r2SCAN meta-GGA gives La2Co15Br2 in P-3 (remark: the magnetic order is undecided) a largest atomic moment of 1.99 μB, a magnetisation of 0.96 T, a size of the spin polarisation at Fermi level of 48 % and a lead of parallel spins over the best other order of 0.0 meV per magnetic atom.
GGA-PBE gives SrFe2As2 (strontium iron arsenide) in No. 139 a density of 6.12 g/cm³, an energy above competing phases of -38 meV/atom, a cohesive energy of 4.03 eV/atom and a states at Fermi level of 0.18 per eV per atom. Measurements on it find a density of 6.098 g/cm³ (ThCr2Si2 type, single crystal, 250 K, single-crystal x-ray diffraction).
r2SCAN+U gives cubic MnTlCl3 a density of 4.78 g/cm³ and an energy above competing phases of 15 meV/atom. Experiment gives MnTlCl3 (phase not stated) a density of 4.856 g/cm³ (298 K, from lattice constants).
r2SCAN meta-GGA gives Mn3Co13Be2Si2 (manganese cobalt beryllium silicide) in No. 123 a largest atomic moment of 3.23 μB, a magnetisation of 1.66 T, a size of the spin polarisation at Fermi level of 47 % and a lead of parallel spins over the best other order of 11 meV per magnetic atom.
r2SCAN linear response gives KCoO2 in I-42d (transition: Néel) a Curie-Weiss temperature by linear response of -1180 K, a magnon bandwidth by linear response of 197 meV and a magnon speed by linear response of 59.2 km/s.
r2SCAN+rVV10 predicts that MnThGeO in No. 129 has a strain at the best simple match to Fe(001) that keeps its symmetry of 0.6 %.
r2SCAN meta-GGA predicts that ordered MnAs0.5P0.5 in No. 160 has a strain at the best simple match to GaAs(111) that keeps its symmetry of 0.7 %.
r2SCAN meta-GGA predicts that MnCo5BeSi in P4/mmm has a strain at the best match to Si(001) that keeps its symmetry of 1.2 %, a smallest cell that fits Si(001) within 2% of 15 Å², a strain at the best simple match to Si(001) that keeps its symmetry of 1.2 % and a strain at the best simple match to Si(001) of 1.2 %.
r2SCAN meta-GGA predicts that the Mn-Co-Rh-Be compound MnCoRh3Be in No. 129 has a largest atomic moment of 3.69 μB, a magnetisation of 0.08 T, a size of the spin polarisation at Fermi level of 38 % and a lead of parallel spins over the best other order of -86 meV per magnetic atom.
r2SCAN meta-GGA gives half-Heusler PdMnTe a formation energy of -0.46 eV/atom.
r2SCAN meta-GGA gives LiCl (lithium chloride) in No. 216 a formation energy of -2.06 eV/atom. Experiment gives LiCl (Fm-3m) a formation enthalpy of -408.5 kJ/mol (compiled standard enthalpy).
HSE06 hybrid DFT gives MoK6PO6F5 in No. 156 a calculated least direct gap of 4.70 eV.